| compound | space group | lab value | functional | formation energy from the elements [eV atom⁻¹] |
|---|---|---|---|---|
| tetragonal Nb₄Sn₃ | I4/mmm, no. 139 | - | r2SCAN meta-GGA | -0.1 |
| Ba8Zr3Sb4O24 | I4/mmm | - | r2SCAN meta-GGA | -2.9 |
| tetragonal sulfuryl difluoride | P4₁2₁2, no. 92 | - | r²SCAN+rVV10 | -1.7 |
| K3HSe2O8 | C2/c | - | r²SCAN+rVV10 | -1.4 |
| tetragonal Pt₃Al | P4/mbm, no. 127 | formation enthalpy = -280 kJ/mol (quoted from the de Boer 1988 and Pretorius 1991 compilations) | r2SCAN meta-GGA | -0.7 |
| hexagonal SrAu₂Zn₃ | P6/mmm, no. 191 | - | r2SCAN meta-GGA | -0.5 |
| monoclinic La₂(CN₂)₃ | C2/m, no. 12 | La2(CN2)3 (phase not stated): formation enthalpy = -229 kcal/mol (298 K) | r2SCAN meta-GGA | -0.9 |
| orthorhombic Mg₂ZnSe₂S | Cmc2₁, no. 36 | - | r2SCAN meta-GGA | -1.3 |